Simulation summary

* rhombohedral LiAgCl2 (R-3m): LDA average electron effective mass 0.36 mₑ
* cubic La2ScGaO6 (Fm-3m): LAK mean atomic volume 12.8 Å³/atom
* rhombohedral PbB2SnO6 (R-3): MACE-MPA-0 (machine-learned potential) bulk modulus B 109 GPa
* Nb3Al5 (Pmmm), +0.75% biaxial strain in the (001) plane: PBEsol calculated electronic band gap 0.00 eV
* O3-type NaCrO2: PBEsol (remark: not the ground state) net magnetic moment μ 0.75 Bohr magnetons per atom
* hexagonal Na6MnO4 (P6_3mc): PBEsol formation enthalpy -1.26 eV/atom
* monoclinic Hg6STe5 (Cm): PET-OMat-S (machine-learned potential) bulk modulus B 34 GPa
* rhombohedral BaCdF2Cl2 (R-3m): PBEsol mean atomic volume 24.0 Å³/atom
* 2H-WSe2, under an applied pressure of 2 GPa: PBE+D3(BJ) mean atomic volume 19.2 Å³/atom; vs experiment: WSe2 (P63/mmc) at ambient pressure: volume 20.26 Å³/atom (diffraction)
* rutile TiO2 (P42/mnm): GW (G₀W₀@LDA) calculated smallest direct gap 3.276 eV; vs experiment: smallest direct gap 3.2 eV (rutile)
* monoclinic V4Ni4GeSi3 (Pm): MACE-MPA-0 (machine-learned potential) bulk modulus B 178 GPa
* hexagonal ordered Mg0.5Zn0.5Se (P6_3mc), (0001)-plane biaxial strain: +3.6%, cell clamped out of plane: PBE softest optical mode frequency at q = 0 (negative if unstable) 41.90 cm^-1
* rhombohedral Ba2HgB2O6 (R-3m): r2SCAN average electron effective mass 0.41 mₑ
* rutile SnO2 (P42/mnm), +0.8% biaxial strain in the (001) plane: revTPSS mean atomic volume 12.4 Å³/atom; vs experiment: unstrained SnO2 (P42/mnm): volume 11.92 Å³/atom (diffraction)
* tetragonal K2PtBr4 (P4/mmm), under biaxial strain of +2.4% in the (001) plane: r2SCAN softest optical mode frequency at q = 0 (negative if unstable) 50.78 cm^-1
* cubic AgI (Fm-3m): PBEsol mean atomic volume 26.8 Å³/atom; vs experiment: AgI (P6mm): volume 34.45 Å³/atom (diffraction)
* tetragonal Al4Bi2AsSb (P-42m): PBEsol ΘD (elastic) 248.0 K
* monoclinic LiVSSe (Cm): PBEsol formation enthalpy -1.04 eV/atom
* ZnSnO3 (R32), started as R32: PBEsol bulk modulus B 170 GPa
* tetragonal SrFeCO2 (P4/mmm), -4.5% strain applied along the [001] axis: SevenNet-0 (machine-learned potential) E_strained − E_unstrained 38.79 meV per atom, uniaxial stress (tension positive) -26.16 GPa
* rhombohedral Ge2SnTiO6 (R3m): PBE average electron effective mass 1.35 mₑ
* orthorhombic Fe3NiB2 (Fmm2), -2% strain applied along the [001] axis: LDA net magnetic moment μ 0.92 Bohr magnetons per atom
* hexagonal CoPtSSe (P-6m2), lattice fixed to that of CoNiSSe: PBE DOS near EF (about ±0.4 eV) 0.702 states/eV per atom
* orthorhombic CrCS (Pmn2_1), (001)-plane biaxial strain: +1.6%, cell clamped out of plane: LDA DOS near EF (about ±0.2 eV) 0.662 states/eV per atom, E_strained − E_unstrained 6.013 meV per atom, mean in-plane stress (negative in compression) 5.413 GPa
* monoclinic IrPt2PdSi4 (Pm): PBE mean atomic volume 15.0 Å³/atom
* trigonal ZrTiVN3 (P3m1), -1.6% strain applied along the [1-100] axis: PBEsol DOS near EF (about ±0.2 eV) 0.486 states/eV per atom, E_strained − E_unstrained 3.151 meV per atom, uniaxial stress (tension positive) -6.343 GPa
* MnSe (Fm-3m): PBE (remark: not the ground state) DOS near EF (about ±0.2 eV) 0.519 states/eV per atom, mean carrier speed at the Fermi energy 5.344 10⁵ m/s, spin polarisation near the Fermi level -9.33 %, largest local magnetic moment (spin contribution) 4.051 μ_B
* orthorhombic SrY2CoO5 (Immm): PET-OMat-S (machine-learned potential) softest optical mode frequency at q = 0 (negative if unstable) -60.26 cm^-1
* triclinic NaHZnP2O7 (P-1), +1.5% strain applied along the [100] axis: PBE E_strained − E_unstrained 0.393 meV per atom, uniaxial stress (tension positive) 0.806 GPa
* orthorhombic ordered Si0.5Ge0.25Sn0.25 (Pmm2), under biaxial strain of +3% in the (001) plane: PBE0 (remark: doubtful: the step to a band edge, which was taken from another method's bands, may not hold here) calculated smallest direct gap 1.491 eV
* Ruddlesden-Popper Sr2ZrO4: CHGNet 0.3.0 (machine-learned potential) softest optical mode frequency at q = 0 (negative if unstable) -136.6 cm^-1
* zircon-type YAsO4 (I41/amd), +1.6% uniaxial strain along [100]: LDA calculated electronic band gap 3.52 eV